Compound & Space group & System & lab value & Theory & Remark & Result \\
\hline
In$_{5}$GaAs$_{3}$PSb$_{2}$ & P1, triclinic & - & - & HSE06 & - & electron effective mass 0.03 electron masses \\
ScGaAu$_{2}$O$_{6}$ & P2/m, monoclinic & - & - & MS2 & doubtful: it includes the strain energy of another functional's geometry & energy of mixing from ScAuO3 and GaAuO3 in the Cmmm structure 11.06 meV/atom \\
Cs4Ag2CuAuTe4 & Imm2 & - & - & LDA & doubtful: it includes the strain energy of another functional's geometry & formation energy -0.63 eV per atom \\
TaPt2 & Cmcm & +4.5% shear strain between [001] and [100] & - & PBEsol & - & lowest optical phonon at the zone centre (negative if imaginary) 61.06 cm⁻¹ \\
BeCdSe$_{2}$ & I$\bar{4}$2d, tetragonal & - & - & PBEsol & - & volume 21.7 Å³ per atom \\
NbWHfC$_{3}$ & P3m1, trigonal & - & - & WC & - & density of states within about 0.2 eV of the Fermi level 0.468 states/eV per atom \\
Ti$_{2}$Se & P6$_{3}$/mmc, hexagonal & - & - & PBEsol & - & density of states within about 0.2 eV of the Fermi level 0.601 states/eV per atom \\
silver arsenate (Ag$_{3}$AsO$_{4}$) & P$\bar{4}$3n, cubic & - & volume = 14.31 Å³/atom (diffraction) & HSE06 & - & volume 14.8 Å³ per atom \\